First-principles data

Q: What does r2SCAN+D3(BJ) give for BCl3 [P63/m] (at 3 GPa)?
A: The atomic volume is 20.8 Å3/atom.
Measurements on BCl3 (P63/m) at ambient pressure find a volume of 26.21 Å³/atom (diffraction).

Task: estimate the r2SCAN+D4 result for Li2CuBi [F-43m, cubic].
Answer: atomic volume 16.7 Å3/atom

Task: estimate the BEEF-vdW result for CuAu-type CuInS2 (+3% biaxial strain in the (110) plane, other dimensions held).
Answer: lowest q = 0 optical phonon frequency ν_opt (minus sign if imaginary) 68.37 cm^-1

Q: What does DFT-HSE06 give for NbCu2 [I4/mmm, tetragonal]?
A: The density of states within about 0.2 eV of the Fermi energy is 0.606 states/eV per atom, the Voigt–Reuss–Hill shear modulus is 46.11 GPa, the Hill-averaged Young's modulus is 125.5 GPa, the stiffness matrix element C11 is 213.8 GPa, the stiffness matrix element C12 is 125.9 GPa and the stiffness matrix element C13 is 121.3 GPa.

Q: What does HISS give for HfAs [P4/nmm, tetragonal] (remark: doubtful: this method may have relaxed the cell to another structure than the given one)?
A: The density of states within about 0.2 eV of the Fermi energy is 0.354 states/eV per atom and the average electron speed at the Fermi level is 9.929 10⁵ m/s.

Task: estimate the DFT-r2SCAN result for NbNi2In [Fm-3m].
Answer: density of states within about 0.2 eV of the Fermi energy 0.600 states/eV per atom, average electron speed at the Fermi level 3.494 10⁵ m/s, polarization-averaged intraband plasma energy 3.798 eV and ⟨ρλ⟩ (orientational average) 13.47 10⁻¹⁶ Ω m²

Q: What does DD-RSH-CAM give for foordite SnNb2O6 (-3.6% uniaxial strain along [100], other dimensions held)?
A: The calculated E_g^dir is 2.776 eV.

Task: estimate the DFT-r2SCAN result for ordered Sc0.2Al0.8N [I-4m2, tetragonal] (-2.25% uniaxial strain along [100]) (remark: without LO-TO splitting).
Answer: maximum zone-center phonon frequency (no LO-TO splitting) 858 cm^-1

Q: What does TASK give for Ba3GeS4O [R3m, rhombohedral]?
A: The calculated E_g^dir is 3.914 eV.
In experiments on Ba3GeS4O (orthorhombic antiperovskite-type, Pca21), the band gap is 3.63 eV (powder, diffuse reflectance spectroscopy).

Task: estimate the DFT-PBEsol result for GeSi5 [Cmc21].
Answer: calculated E_g^dir 0.431 eV

Q: What does DFT-r2SCAN give for CaAuZn2Si [I4mm]?
A: The atomic volume is 18.7 Å3/atom.

Q: What does optB88-vdW give for ordered PtSi0.5Ge1.5 [P3m1, trigonal] (on the lattice of Sn2SiGe3) (remark: doubtful: a control may not isolate what it is meant to, or may not be quite as described)?
A: The lowest q = 0 optical phonon frequency ν_opt (minus sign if imaginary) is 31.05 cm^-1.